With DFT-r2SCAN, we obtain for ZnAl2S4 (zinc aluminum sulfide) (R3m) a volume of 19.7 Å³/atom. In the lab, ZnAl2S4 (Fd-3m) shows a volume of 17.88 Å³/atom (diffraction).

With r²SCAN+rVV10, we obtain for MgNi2Bi4 intermetallic (Cmcm) a formation energy of -0.12 eV/atom.

With DFT-r2SCAN, we obtain for BaGaGeH (P3m1) a net magnetic moment of 0.00 μB/atom.

Calculations on NaPrTe2 (sodium praseodymium telluride) (Fd-3m) with DFT-PBE yield a volume of 34.4 Å³/atom. Measurements on it find a volume of 33.19 Å³/atom (diffraction).